First-principles data

Q: What does HSE06 give for Lu substituting for Nb in InNbO4 in P2/c (1 in 4)?
A: The energy of substitution is 4.06 eV.

Q: What does HSE06+D3 give for an isolated sheet of CaFAt in P4/nmm (1 layer thick)?
A: The average nearest-neighbor distance is 2.709 Å, the height difference Δz between the highest and lowest atoms is 6.069 Å and the lattice constant a is 4.046 Å.

Task: estimate the HSE06 result for Mg3Y2Au2 in Cmmm.
Answer: calculated electronic band gap 0.00 eV

Task: estimate the r²SCAN result for Sc5As3 in P63/mcm.
Answer: near-Fermi-level density of states (DOS, window half-width ≈ 0.4 eV) 0.710 states/eV per atom

Task: estimate the r²SCAN result for SmCuSi in P63/mmc.
Answer: calculated electronic band gap 0.00 eV

Task: estimate the HSE06+D3 result for a sheet of Hf3ZrTiSe10 in Cm (2 layers).
Answer: average nearest-neighbor distance 2.625 Å, height difference Δz between the highest and lowest atoms 9.494 Å and mean interlayer d-spacing 6.305 Å

Q: What does LDA give for a (110)-cut slab of CoPt2Cu (slab thickness of about 8 Å)?
A: The work function Φ is 5.37 eV.

Q: What does PBEsol give for Se substituting for S in AgCNS in Pnnm (25% Se doping)?
A: The calculated widest band gap in the vicinity of the Fermi level is 1.978 eV and the calculated HOMO-LUMO gap is 1.978 eV.
As measured, AgCNS (C2/c) has a band gap of 3.4 eV (powder, nanostructure, diffuse reflectance).

Task: estimate the rev-vdW-DF2 result for Ge substituting for In in Hf4ZnInC2 in P-6m2 (1 in 4) (remark: doubtful: it includes the strain energy of another functional's geometry).
Answer: energy of substitution -0.34 eV

Task: estimate the PBEsol result for KNa2LaI6 in R3.
Answer: mean atomic volume 42.1 A^3/atom

Q: What does r²SCAN+SOC give for MgIn8 in I4/mmm?
A: The mean atomic volume is 25.5 A^3/atom.

Task: estimate the PET-OMat-S (machine-learned potential) result for Sc4IrCo2 in R-3m.
Answer: elastic stiffness c44 51.10 GPa, Poisson's ratio (Hill) 0.335, speed of sound (longitudinal, polycrystalline) 4.759 km/s, S-wave velocity of the polycrystalline material 2.372 km/s and elastic Debye temperature θ_D 304.1 K